Task: estimate the PET-OMat-S (machine-learned potential) result for MoP (molybdenum phosphide) (I4₁md).
Answer: B0 210 GPa
Measurements on MoP (WC-type hexagonal, P-6m2) find a bulk modulus of 213 GPa (powder, 300 K, high-pressure synchrotron XRD).

Q: What does DFT-r2SCAN give for AlBN₂ (Pmc2₁) (+3% uniaxial deformation along [100])?
A: The theoretical bandgap is 4.9 eV.

Q: What does PBE+U give for AlNi₃B₆O₁₅ (R3)?
A: The maximum local spin moment is 1.470 μB.

Q: What does DFT-PBE give for CuPt-ordered InAs₀.₅Sb₀.₅ ((10-10) biaxial strain, ε = -0.5%) (remark: doubtful)?
A: The electronic DOS in a window of about ±0.2 eV centered on the Fermi energy is 0.028 states/eV per atom.

Q: What does DFT-r2SCAN give for W4S7Se (P3m1) (-2% uniaxial strain along [11-20])?
A: The theoretical bandgap is 1.0 eV.

Q: What does PET-OMat-S (machine-learned potential) give for WMoTe4 (P-3m1) (remark: doubtful: it includes the strain energy of another functional's geometry)?
A: The heat of formation is -0.2 eV per atom.

Task: estimate the PET-OMat-S (machine-learned potential) result for Cs₄MnNi₃F₁₂ (cesium manganese nickel fluoride) (R-3m).
Answer: C44 20.20 GPa, ν (Hill average) 0.292, longitudinal sound velocity vl (polycrystalline) 4.018 km/s, polycrystalline shear wave velocity 2.178 km/s and θD^el 282.0 K

Q: What does TPSS give for scheelite-type HfSiO4 (I41/a) (remark: doubtful: it includes the strain energy of another functional's geometry)?
A: The heat of formation is -3.2 eV per atom.
When HfSiO4 (hafnon (zircon structure), I41/amd) is measured, the formation enthalpy is -2050.6 kJ/mol (298 K, drop solution calorimetry).